* NbOCl3 in P-42_1m: r2SCAN+rVV10 and r2SCAN position of the strongest Raman peak 649 cm-1, percent area of the most intense Raman band 58, Raman scattering efficiency of the most intense mode 3700 ×10⁻⁹ per cm per sr, Raman efficiency (total) 6300 ×10⁻⁹ per cm per sr, orientationally averaged clamped-ion permittivity 3.85
* 3R-MoS2: r2SCAN+rVV10 and r2SCAN position of the strongest Raman peak 416 cm-1, percent area of the most intense Raman band 51, Raman scattering efficiency of the most intense mode 2200 ×10⁻⁹ per cm per sr, Raman efficiency (total) 4400 ×10⁻⁹ per cm per sr, orientationally averaged clamped-ion permittivity 11.85; vs lab value: MoS2 (2H, P63/mmc): electronic permittivity = 6.25 (single crystal, along c, 298 K, infrared reflectance)
* calcite-type GaBO3 in R-3c: DFT (r2SCAN) position of the strongest Raman peak 1251 cm-1, percent area of the most intense Raman band 31, Raman scattering efficiency of the most intense mode 7.4 ×10⁻⁹ per cm per sr, Raman efficiency (total) 24 ×10⁻⁹ per cm per sr, orientationally averaged clamped-ion permittivity 3.46
* AlB2-type MnB2: DFT (r2SCAN) position of the strongest Raman peak 876 cm-1
* AuAgBaF6 in C2: DFT (r2SCAN) position of the strongest Raman peak 63 cm-1, percent area of the most intense Raman band 32, Raman scattering efficiency of the most intense mode 100000 ×10⁻⁹ per cm per sr, Raman efficiency (total) 320000 ×10⁻⁹ per cm per sr, orientationally averaged clamped-ion permittivity 4.11
* InAlO3 in R-3: DFT (r2SCAN) position of the strongest Raman peak 693 cm-1, percent area of the most intense Raman band 55, Raman scattering efficiency of the most intense mode 140 ×10⁻⁹ per cm per sr, Raman efficiency (total) 250 ×10⁻⁹ per cm per sr, orientationally averaged clamped-ion permittivity 3.78
* Bi2Rh2NbY in Pmn2_1: DFT (r2SCAN) position of the strongest Raman peak 228 cm-1, percent area of the most intense Raman band 18, Raman scattering efficiency of the most intense mode 4200 ×10⁻⁹ per cm per sr, Raman efficiency (total) 23000 ×10⁻⁹ per cm per sr, orientationally averaged clamped-ion permittivity 19.26
* WSr3N4 in Pmn2_1: DFT (r2SCAN) position of the strongest Raman peak 410 cm-1, percent area of the most intense Raman band 14, Raman scattering efficiency of the most intense mode 130 ×10⁻⁹ per cm per sr, Raman efficiency (total) 870 ×10⁻⁹ per cm per sr, orientationally averaged clamped-ion permittivity 4.61
* Y3ScO6 in Cmc21: DFT (r2SCAN) position of the strongest Raman peak 629 cm-1, percent area of the most intense Raman band 11, Raman scattering efficiency of the most intense mode 37 ×10⁻⁹ per cm per sr, Raman efficiency (total) 340 ×10⁻⁹ per cm per sr, orientationally averaged clamped-ion permittivity 4.04
* AlScSr2O5 in Ima2: DFT (r2SCAN) position of the strongest Raman peak 87 cm-1, percent area of the most intense Raman band 23, Raman scattering efficiency of the most intense mode 16 ×10⁻⁹ per cm per sr, Raman efficiency (total) 69 ×10⁻⁹ per cm per sr, orientationally averaged clamped-ion permittivity 3.50
* In3PS3 in Pmn2_1: r2SCAN+rVV10 and r2SCAN position of the strongest Raman peak 195 cm-1, percent area of the most intense Raman band 22, Raman scattering efficiency of the most intense mode 1100 ×10⁻⁹ per cm per sr, Raman efficiency (total) 5200 ×10⁻⁹ per cm per sr, orientationally averaged clamped-ion permittivity 6.32
* TbAl3B4O12 in R32: DFT (r2SCAN) position of the strongest Raman peak 1023 cm-1, percent area of the most intense Raman band 28, Raman scattering efficiency of the most intense mode 11 ×10⁻⁹ per cm per sr, Raman efficiency (total) 41 ×10⁻⁹ per cm per sr, orientationally averaged clamped-ion permittivity 3.09
* tetragonal TiZn2O4: DFT (r2SCAN) position of the strongest Raman peak 712 cm-1, percent area of the most intense Raman band 24, Raman scattering efficiency of the most intense mode 310 ×10⁻⁹ per cm per sr, Raman efficiency (total) 1300 ×10⁻⁹ per cm per sr, orientationally averaged clamped-ion permittivity 4.85
* quartz-type BPO4: DFT (r2SCAN) position of the strongest Raman peak 563 cm-1, percent area of the most intense Raman band 25, Raman scattering efficiency of the most intense mode 29 ×10⁻⁹ per cm per sr, Raman efficiency (total) 120 ×10⁻⁹ per cm per sr, orientationally averaged clamped-ion permittivity 2.69; vs lab value: BPO4 (tetragonal I-4): electronic permittivity = 2.7 (single crystal, in the basal plane, 300 K, FTIR reflectivity)
* WSeS in P-3m1: r2SCAN+rVV10 and r2SCAN position of the strongest Raman peak 255 cm-1, percent area of the most intense Raman band 41, Raman scattering efficiency of the most intense mode 1900 ×10⁻⁹ per cm per sr, Raman efficiency (total) 4600 ×10⁻⁹ per cm per sr, orientationally averaged clamped-ion permittivity 11.30
* ZnY2BaO5 in Pnma: DFT (r2SCAN) position of the strongest Raman peak 412 cm-1, percent area of the most intense Raman band 9, Raman scattering efficiency of the most intense mode 15 ×10⁻⁹ per cm per sr, Raman efficiency (total) 160 ×10⁻⁹ per cm per sr, orientationally averaged clamped-ion permittivity 4.20
* MgAl2TeSe3 in P1: r2SCAN+rVV10 and r2SCAN position of the strongest Raman peak 117 cm-1, percent area of the most intense Raman band 32, Raman scattering efficiency of the most intense mode 710 ×10⁻⁹ per cm per sr, Raman efficiency (total) 2200 ×10⁻⁹ per cm per sr, orientationally averaged clamped-ion permittivity 5.34
* ErLiSe2 in R-3m: DFT (r2SCAN) position of the strongest Raman peak 174 cm-1, percent area of the most intense Raman band 67, Raman scattering efficiency of the most intense mode 520 ×10⁻⁹ per cm per sr, Raman efficiency (total) 770 ×10⁻⁹ per cm per sr, orientationally averaged clamped-ion permittivity 6.03
* Mg3CdTe4 in P-43m: r2SCAN+rVV10 and r2SCAN position of the strongest Raman peak 127 cm-1, percent area of the most intense Raman band 77, Raman scattering efficiency of the most intense mode 130 ×10⁻⁹ per cm per sr, Raman efficiency (total) 170 ×10⁻⁹ per cm per sr, orientationally averaged clamped-ion permittivity 5.49
* Se2S in P1: r2SCAN+rVV10 and r2SCAN position of the strongest Raman peak 255 cm-1, percent area of the most intense Raman band 25, Raman scattering efficiency of the most intense mode 4800 ×10⁻⁹ per cm per sr, Raman efficiency (total) 19000 ×10⁻⁹ per cm per sr, orientationally averaged clamped-ion permittivity 5.99
* Sr2GeSe4 in Ama2: r2SCAN+rVV10 and r2SCAN position of the strongest Raman peak 202 cm-1, percent area of the most intense Raman band 44, Raman scattering efficiency of the most intense mode 2400 ×10⁻⁹ per cm per sr, Raman efficiency (total) 5500 ×10⁻⁹ per cm per sr, orientationally averaged clamped-ion permittivity 5.53
* 2H-WS2: r2SCAN+rVV10 and r2SCAN position of the strongest Raman peak 357 cm-1, percent area of the most intense Raman band 59, Raman scattering efficiency of the most intense mode 1700 ×10⁻⁹ per cm per sr, Raman efficiency (total) 3000 ×10⁻⁹ per cm per sr, orientationally averaged clamped-ion permittivity 10.51; vs lab value: WS2 (3R, R3m): electronic permittivity = 19 (in the basal plane, 298 K, derived from reflectance at 0.83 um)
* Lu5Y3O12 in I212121: DFT (r2SCAN) position of the strongest Raman peak 389 cm-1, percent area of the most intense Raman band 22, Raman scattering efficiency of the most intense mode 37 ×10⁻⁹ per cm per sr, Raman efficiency (total) 170 ×10⁻⁹ per cm per sr, orientationally averaged clamped-ion permittivity 3.82
* CaSrNF in R3m: DFT (r2SCAN) position of the strongest Raman peak 294 cm-1, percent area of the most intense Raman band 78, Raman scattering efficiency of the most intense mode 1000 ×10⁻⁹ per cm per sr, Raman efficiency (total) 1300 ×10⁻⁹ per cm per sr, orientationally averaged clamped-ion permittivity 4.27